Simulation summary

| crystal | space group | case | method | remark | result | lab value |
|---|---|---|---|---|---|---|
| zinc-blende GaSb | F-43m | -2.4% biaxial strain in the (001) plane | optB88-vdW | - | calculated bandgap 0.00 eV | unstrained GaSb (zincblende, F-43m): band gap = 0.7 eV (300 K) |
| Xe | P63/mmc | - | HSE06+BSE | - | E_b^exc of the direct-exciton ground state 1.514 eV; spectral position of the lowest-energy bright exciton 5.869 eV; BSE refractive index at 589 nm 1.574 | Xe (solid, Fm-3m): exciton binding energy = 1.02 eV (depends on the exciton model applied), refractive index = 1.49 (40 K) |
| ordered Ga1.5Al0.5O3 | Cmc21 | - | MACE-MPA-0 (machine-learned potential) | - | cell volume per atom 10.8 Å3/atom | - |
| C10H5ClO3 | P-1 | P = 2 GPa | r2SCAN+D3(BJ) | doubtful | hole conductivity effective mass (directional harmonic mean) 7.449 mₑ | - |
| NiIr2Cu5 | Pmmm | lattice parameters set to NiAg2Cu5 values | DFT-PBEsol | - | D(E) averaged from about 0.2 eV below to about 0.2 eV above E_F 1.068 states/eV per atom | - |
| B2Al2NP3 | P3m1 | - | MS-B86bl | - | ΔE_f -0.45 eV atom⁻¹ | - |
| MnCo5Tl6 | Cmmm | -1% biaxial strain in the (001) plane | MACE-MPA-0 (machine-learned potential) | - | energy difference ΔE with respect to the unstrained lattice 0.689 meV per atom; average of the two in-plane principal stresses (tension taken as positive) -0.628 GPa | - |
| SrPbMo2O8 | I-4 | lattice parameters set to CaPbMo2O8 values | DFT-HSE06 | - | average nearest-neighbor distance 1.893 angstrom; mean Sr-site bond distance (CN = 8) 2.563 angstrom | - |
| ZrRhGa | P-62m | - | vdW-DF-cx | - | D(E) averaged from about 0.2 eV below to about 0.2 eV above E_F 0.601 states/eV per atom | - |
| Zr4N3 | R3m | - | MACE-MPA-0 (machine-learned potential) | without LO-TO splitting | highest phonon wavenumber at q = 0 (without LO–TO splitting) 519 1/cm | - |
| PdCoNi4 | Pmmm | - | DFT-PBEsol | - | cell volume per atom 11.2 Å3/atom | - |
| Ta2Pd | I4/mcm | - | DFT-HSE06 | - | calculated bandgap 0.00 eV | - |
| W3Au | Pm-3n | uniaxial [111] strain of +1.6% | v2-sregTM | doubtful | D(E) averaged from about 0.2 eV below to about 0.2 eV above E_F 0.626 states/eV per atom | - |
| SrCa2Ga4 | Immm | - | vdW-DF2 | - | D(E) averaged from about 0.2 eV below to about 0.2 eV above E_F 0.749 states/eV per atom | - |
| InAsS3Se | P1 | - | DFT-PBEsol | - | ε(0) 12.3 | - |
| cubic copper(II) hexafluorozirconate | Fm-3m | - | rev-vdW-DF2 | - | D(E) averaged from about 0.2 eV below to about 0.2 eV above E_F 0.513 states/eV per atom; spin polarization near the Fermi level -100 %; maximum site-projected spin moment 0.779 Bohr magnetons; ΔE (vs. P-3 phase) -68.98 meV per atom | - |
| Rb2Pb3Te5 | C2/m | on the lattice of Rb2Ge3Te5 | DFT-r2SCAN | - | average nearest-neighbor distance 3.052 angstrom; first-shell ⟨d⟩ at the Pb site 3.025 angstrom | - |
| TaV2C2 | Immm | lattice parameters set to ZrV2C2 values | r2SCAN+rVV10 | - | D(E) averaged from about 0.2 eV below to about 0.2 eV above E_F 0.456 states/eV per atom | - |
| CoPt2PdGe4 | Pm | - | PET-OMat-S (machine-learned potential) | - | min. optical phonon freq. at Γ (imag. as negative) 64.13 1/cm | - |
| Ta2CrFeRu2 | C2/m | - | DFT-r2SCAN | doubtful | D(E) averaged from about 0.2 eV below to about 0.2 eV above E_F 0.981 states/eV per atom; spin polarization near the Fermi level -21.20 %; maximum site-projected spin moment 2.486 Bohr magnetons | - |
| Sr4AuZn3 | Pmm2 | - | HISS+SOC | - | D(E) averaged from about 0.2 eV below to about 0.2 eV above E_F 0.647 states/eV per atom | - |
| karelianite (vanadium(III) oxide) | - | (11-20)-plane biaxial strain: -0.5% | DFT-r2SCAN | - | a-axis lattice constant 4.973 angstrom; c 13.97 angstrom; mass density 4.958 g/cm3; average nearest-neighbor distance 1.963 angstrom; shortest V–X distance (X in the first shell) 1.959 angstrom; distance from V to its farthest first-shell neighbor 2.074 angstrom | unstrained V2O3 (R-3c): density = 4.87 g/cm³ (293 K); unstrained V2O3 (corundum, R-3c): a = 4.952, c = 14.005 Å (298 K) |
| Li2MoS4 | I-42m | - | DFT (LDA) | - | cell volume per atom 21.7 Å3/atom | - |
| Ta2O5 (tantala) | P-1 | - | HSE06+D3 | - | calculated bandgap 4.66 eV | Ta2O5 (phase not stated): band gap = 4.0 eV |